With r²SCAN, we obtain for Sr2Mg(BO3)2 (space group C2/m) an E_f of -3.06 eV/atom.
With r2SCAN+rVV10, we obtain for La3AgSiS7 (space group P63) an E_f of -1.88 eV/atom.
With r2SCAN+rVV10, we obtain for TaCu (space group P4/nmm) an E_f of 0.15 eV/atom.
With r²SCAN, we obtain for FeCo2Ga3 (space group P4/mmm) an E_f of -0.12 eV/atom.
In the lab, Co2FeGe (Fm-3m) shows a formation enthalpy of -46.39 kJ/mol (powder, 298 K, high-temperature direct synthesis calorimetry). Calculations on Heusler Co2FeGe with r2SCAN+rVV10 yield an E_f of -0.22 eV/atom.
Calculations on NdNbO4 (space group C2/c) with r²SCAN yield an E_f of -3.40 eV/atom.
Calculations on 1T-PtSe2 (space group P-3m1) with r2SCAN+rVV10 yield an E_f of -0.44 eV/atom.
With r²SCAN, we obtain for Ni27CdSi26 (space group Pm-3m) an E_f of -0.24 eV/atom.